DFT results

We ran DFT (PBEsol) on Cd₂HgZnS₄ in Pm (-3% biaxial strain parallel to (001)) and found that its cell volume per atom is 23 Å³/atom. We ran TASK on C₁₈H₁₀Cl₂O₂S₂ in P1̄ (uniaxial [100] strain of -1.2%) and found that its computed energy band gap is 1.6 eV. As measured, unstrained C18H10Cl2O2S2 (P-1) has an optical gap of 2.08 eV (295 K, optical spectroscopy). We ran HSE06 hybrid DFT on Ti₂PSn in P6₃/mmc and found that its electronic density of states near the Fermi level (within about 0.2 eV) is 0.687 states/eV per atom. When Cd₅Mg₂STe₆ in Cm is calculated with r2SCAN meta-GGA, the E_f is -0.7 eV per atom. When Rb₃NaAu₂Sb₂ in Pm is calculated with DFT (PBEsol), the transverse wave speed cT in a polycrystalline solid is 1.072 km s⁻¹ and the ΘD (elastic) is 111.0 K. When Ge₂PN₃ in P2₁ is calculated with evGW0@r2SCAN, the computed energy band gap is 1.8 eV. When HfSn₂SiO₈ in Pmmn is calculated with r2SCAN meta-GGA, the hole effective mass (harmonic mean over directions) is 1.706 m_0. When Pb2MoO5 in I4mm is calculated with DFT (PBEsol) (remark: doubtful), the electron effective mass m* is 8.71 m_0. We ran GW (G0W0 from PBEsol) on Bi₄Sn₃O₁₂ in I4/mmm and found that its computed energy band gap is 2.4 eV. We ran r2SCAN+D3(BJ) on Sn₅S₆Te₄ in P3m1 (-1.6% biaxial strain parallel to (0001)) (remark: doubtful) and found that its strain-induced change in total energy is 4.991 meV atom⁻¹. When cubic titanium trialuminide (-3% strain along the [110] axis, no transverse cell relaxation) is calculated with DFT-LDA, the electronic density of states near the Fermi level (within about 0.2 eV) is 0.564 states/eV per atom, the average band velocity magnitude at EF is 5.252 10⁵ m/s, the strain-induced change in total energy is 11.43 meV atom⁻¹ and the uniaxial stress σ (positive in tension) is -8.076 GPa. When Nb₇Mn in I4/mmm is calculated with HSE06 hybrid DFT, the cell volume per atom is 17 Å³/atom. When Y2ScInN4 in I-4m2 is calculated with AM05, the computed energy band gap is 0.8 eV. We ran HSE06@PBE on Y₃AlO₆ in R3 (at 3 GPa) and found that its computed energy band gap is 6.5 eV. We ran r2SCAN meta-GGA on vanadium(III) fluoride (VF₃) in Pm3̄m and found that its cell volume per atom is 14 Å³/atom. In experiments on VF3 (R-3c), the volume is 12.95 Å³/atom (diffraction). When SrPtGa₆ in P4/mmm is calculated with rSCAN, the cell volume per atom is 19 Å³/atom.